Crystal	Symmetry	System	Functional	Remark	Result	expt.
ordered BaNCSI0.5Cl0.5	Pm, #6	-	GGA-PBEsol	-	V/N 25 A^3/atom	-
hexagonal Pd2Ge(10-10) slab	-	d_slab = 5.8 Å	rev-vdW-DF2	-	electronic DOS in a window of about ±0.2 eV centered on the Fermi energy 0.323 states/eV per atom	-
In3AlN4	Pm	O substituting for N (next to 1 Al and 3 In), 1 in 16	r²SCAN	-	cell parameter a 5.587 angstrom; b 3.418 angstrom; unit-cell parameter c 5.979 angstrom; avg. dopant–NN distance (4 neighbors) 2.139 angstrom; relative change in volume per atom 0.623 %	-
Ag1 Ge1 Sc1	-	(10-10) slab, ~8 Å thick, indexed on the ordered crystal's axes, outermost Ag replaced by Zn	LDA	-	electronic DOS in a window of about ±0.2 eV centered on the Fermi energy 0.771 states/eV per atom	-
Se1 Te1(100) slab	C2, #5	d_slab = 16.5 Å	PET-MAD-S 1.6+D3(BJ) (machine-learned potential)	-	specific surface energy 0.5 J/m2	-
α-stannous oxide	P4/nmm, #129	+0.5% biaxial strain in the (001) plane	PBE+D3(BJ)	-	cell parameter a 3.857 angstrom; unit-cell parameter c 4.721 angstrom	unstrained SnO (litharge type (B10), P4/nmm): a = 3.796 Å
B2 Co1 Fe1	Pmn21, #31	-	GGA-PBE	-	V/N 8 A^3/atom	-
ordered W0.5Mo0.5Si2	P-1, #2	-	GGA-PBEsol	-	electronic DOS in a window of about ±0.4 eV centered on the Fermi energy 0.132 states/eV per atom	-
Al1 La2 O6 Sc1	I4/m, #87	-	PBE0	-	theoretical electronic band gap 5.7 eV	-
InP	-	(10-10) film, about 10 Å thick, with N for the outermost P	GGA-PBE	-	WF 4.6 eV	-
silicon	P-1, #2	point defect P_{Si} (site 1 of 4), 1 out of 32	GGA-PBEsol	-	cell parameter a 3.891 angstrom; b 6.270 angstrom; unit-cell parameter c 7.090 angstrom; avg. dopant–NN distance (4 neighbors) 2.335 angstrom; relative change in volume per atom -0.697 %	-
Ag1 Br2 Cl3 Li4	Immm, #71	-	r²SCAN	doubtful	hole effective mass (harmonic mean over directions) 1.431 mₑ	-
ZrTiSiGe	P21/m	(001) surface, 13.6 Å film	GGA-PBEsol	-	electronic DOS in a window of about ±0.2 eV centered on the Fermi energy 0.700 states/eV per atom	-
LuSc2N3	Immm	-	GGA-PBE	-	V/N 12 A^3/atom	-
pyrite-type ruthenium ditelluride	-	point defect V_{Ru}[0], Te-rich environment, 24 atoms per supercell	optB86b-vdW	doubtful: it includes the strain energy of another functional's geometry	formation energy 1.2 eV	-
Fe	-	(111) film, about 8 Å thick, with Ru for the outermost Fe	WC	-	magnetization M 0.0 Bohr magnetons per atom	-
WSSe	-	neutral W vacancy in a sheet, 36-atom cell	GGA-PBE	doubtful	VBM depth below vacuum 4.9 eV	-
HfZrSiGeO8	I-4m2	-	MACE-MPA-0 (machine-learned potential)	-	V/N 12 A^3/atom	-
Sn3S2Se	P-3m1	-	HSE	doubtful: the k-points may have missed a band edge, or a crossing of bands	theoretical widest gap in the density of states around EF 0.227 eV; theoretical energy gap between occupied and unoccupied states 0.227 eV	-
O2 Pt1 Zn1	P4/nmm, #129	2D sheet, 1 layer thick	LDA	-	hole effective mass (harmonic mean over directions) 1.273 mₑ	-
B4 S7 Sr1	Pmn21, #31	point defect Ba_{Sr}, 1 out of 4	GGA-PBEsol	-	substitution energy E_sub -0.2 eV	-
C3 Ge1 Si3 Sn1(11-20) slab	P3m1, #156	d_slab = 6.8 Å	PET-OMat-S (machine-learned potential)	-	specific surface energy 0.9 J/m2	-
L10 NiFe	P4/mmm	(101) surface, 16.5 Å film	GGA-PBE	-	WF 4.9 eV	-
Ca1 Cd1 O6 Si2	C2/c, #15	-	PW91	-	hole effective mass (harmonic mean over directions) 2.322 mₑ	-
Hf3 Se4 Te2	P-3m1, #164	point defect S_{Te}, 1 out of 8	LDA	-	electronic DOS in a window of about ±0.4 eV centered on the Fermi energy 0.181 states/eV per atom	-
Al4 As6 Ga1 In2 P1	Cm, #8	-	HSE06@PBE	-	theoretical electronic band gap 1.6 eV	-
wurtzite gallium(III) phosphide(11-20) slab	-	d_slab = 3.8 Å	RPBE+D3	-	theoretical electronic band gap 2.1 eV	GaP (P63mc): band gap 2.19 eV (nanostructure, film, 10 K, photoluminescence excitation)
Ga2 N1 P1	P3m1, #156	point defect V_{N}[0], 36-atom supercell, elemental reference states	PET-MAD-S 1.6 (machine-learned potential)	-	formation energy 2.0 eV	-
lutetium oxyfluoride(0001) slab	R-3m, #166	d_slab = 18.6 Å	PBEsol+D3(BJ)	-	VBM depth below vacuum 6.5 eV	-
Al2PAs	P3m1	(11-20) surface, 9.9 Å film	vdW-DF-C09	doubtful: it includes the strain energy of another functional's geometry	specific surface energy 1.0 J/m2	-
MoSi2-type Ti2Pd	I4/mmm	-	GGA-PBE	-	formation energy -0.4 eV atom⁻¹	-
Cd2 Mg1 O6 Zn3(100) slab	C2, #5	d_slab = 5.1 Å	GGA-PBE	-	VBM depth below vacuum 5.5 eV	-